DFT results

At the r²SCAN level, YCuSi (P6$_3$/mmc) shows a lattice constant a of 4.096 Å, a lattice constant c of 7.686 Å, a density of 5.369 g/cm³, a mean distance to the nearest neighbour of 2.592 Å and a shortest distance between two atoms of 2.365 Å. As measured, YCuSi (P63/mmc) has a = 4.147, c = 7.448 Å (diffraction).
According to OFR2, Mo$_2$As$_2$P (Imm2) has a density of states within about 0.4 eV of the Fermi level of 0.267 states/eV per atom.
At the HSE06 level, the (001) face of β-potassium borohydride (6.5 Å film) shows an ionization potential of 7.56 eV.
At the PBEsol level, YNi$_4$SnAl$_2$ (C2/m) (remark: doubtful: the k-mesh, or the interpolation on it, may be too coarse) shows a lattice constant a of 7.054 Å and a lattice constant b of 4.061 Å.
At the vdW-DF level, a thin (10$\bar{1}$0)-oriented layer of Nb$_4$V$_2$C$_3$ (about 9 Å thick ({11-20} on the underlying hexagonal axes)) shows a density of states within about 0.2 eV of the Fermi level of 0.682 states/eV per atom.
At the r²SCAN+D3(BJ) level, AsSe$_2$ (C2/m) shows a hole mass (harmonic mean over directions) of 0.206 m_e.
At the PET-OMat-S (machine-learned potential) level, Ta$_4$Nb$_4$Ru (I4/mmm) shows an elastic Debye temperature of 241.2 K.
At the r²SCAN-L level, the neutral Ta$_{Pd}$ defect in Ta$_2$Pd (Fmmm) (27-atom cell) shows a density of states within about 0.4 eV of the Fermi level of 0.839 states/eV per atom.
At the r²SCAN level, Ta$_3$Nb$_2$Au (Cmmm) shows an energy of formation of -0.06 eV per atom.
According to HSE06, a (100) film of CaZn2GaAl (about 10 Å thick ({100} on the underlying tetragonal axes), with Cd for the outermost Al) has a work function of 3.87 eV.
At the PBEsol level, RaTe (radium telluride) (Fm$\bar{3}$m) shows a volume of 45.6 Å³ per atom.
At the PBEsol level, the Hf$_{Nb}$ defect (site 2 of 2) in TaNb$_5$Ir$_2$ (P$\bar{4}$m2) (1 in 20) shows a substitution energy of -0.19 eV.
According to rVV10, V2NbMoTe8 (Pmm2) has a density of states within about 0.4 eV of the Fermi level of 0.582 states/eV per atom, a spin polarisation near the Fermi level of -4.36 % and a largest spin moment on one atom of 1.037 μB.
At the N12 level, the (010) face of InAl$_2$P$_3$ (Cc) (11.9 Å film) (remark: doubtful: it includes the strain energy of another functional's geometry) shows a surface energy of 0.76 J/m².
According to PET-OMAD-S (machine-learned potential), the (100) surface of SrPtAl2Si (I4mm) (12.6 Å film) has a surface energy of 1.13 J/m².
At the PBEsol level, AgAl$_8$ (I4/mmm) shows a lowest optical phonon at the zone centre (negative if imaginary) of 75.83 cm⁻¹.
At the r²SCAN+SOC level, the (110) face of Nb$_5$Se$_4$ (I4/m) (20.9 Å film) shows a work function of 3.74 eV.
At the v2-sregTM level, SrPt$_5$Sb (P$\bar{1}$) shows a density of states within about 0.4 eV of the Fermi level of 0.625 states/eV per atom.
At the r²SCAN level, a (101) film of PtAl4Ge (about 14 Å thick (on the ordered crystal's own axes)) (remark: doubtful) shows a work function of 4.01 eV.
At the PBEsol level, Pb$_8$Mg$_2$TeS$_5$Se$_4$ (Amm2) shows a hole mass (harmonic mean over directions) of 0.233 m_e.
At the HSE06 level, the Ge$_{S}$ defect in CuAu-ordered copper indium sulfide (1 in 16) shows a calculated widest gap near the Fermi level of 0.571 eV and a calculated gap between filled and empty levels of 0.571 eV. As measured, undoped CuInS2 (tetragonal, I-42d) has a band gap of 1.5 eV (direct).
At the LDA level, a two-dimensional crystal of ZrS$_2$I$_2$ (P$\bar{1}$) (1 layer) (remark: doubtful: it includes the strain energy of another functional's geometry) shows an energy of formation of -1.28 eV per atom.
At the r²SCAN level, the Mn$_{Ru}$ defect in RuO$_2$ (ruthenium(IV) oxide) (P4$_2$/mnm) (1 in 8) (remark: doubtful: the cells may be in different spin or electronic states, so their differences needn't come from the stated change) shows a density of states within about 0.4 eV of the Fermi level of 0.428 states/eV per atom and a net spin moment of the cell of 0.970 μB.
According to HSE06, the (100) face of SrCuZnGe$_2$ (P4/nmm) (4.3 Å film) (remark: doubtful) has a work function of 3.63 eV.
According to DD-RSH-CAM, YAlO$_3$ (yttrium orthoaluminate) (Pnma) has a calculated widest gap near the Fermi level of 9.006 eV and a calculated gap between filled and empty levels of 9.006 eV.
According to MACE-MPA-0+D3(BJ) (machine-learned potential), the (101) face of BaCaPb (P4/nmm) (8.9 Å film) has a surface energy of 0.78 J/m².
According to r²SCAN, Pb substituting for In in AgInTe2 (I-42d) (1 in 8) has a mean distance from the doped site to its 4 nearest neighbours of 3.005 Å and a change in volume per atom of 1.296 %.
According to LDA, the (100) surface of Au8In (C2/m) (4.3 Å film) (remark: doubtful) has a density of states within about 0.2 eV of the Fermi level of 0.260 states/eV per atom.
At the HSE06 level, the neutral V$_{Sc}$ defect (next to 2 Se) in Sc$_6$Te$_2$Se (C2/m) (27-atom cell) shows a density of states within about 0.4 eV of the Fermi level of 0.555 states/eV per atom.
At the r²SCAN level, the (100) face of CaRuCoSi$_2$ (I$\bar{4}$m2) (6.0 Å film) shows a work function of 4.24 eV.
According to r²SCAN, the neutral Cr$_{Pt}$ defect (12-fold site) in CrPt$_5$P (P4/mmm) (28-atom cell) has a density of states within about 0.4 eV of the Fermi level of 0.681 states/eV per atom, a spin polarisation near the Fermi level of 63.54 %, a net spin moment of the cell of 18.31 μB and a largest spin moment on one atom of 3.556 μB.
According to HSE06, Br substituting for Se in Sc5PSe4 (I4/m) (1 in 12) has a density of states within about 0.4 eV of the Fermi level of 0.314 states/eV per atom.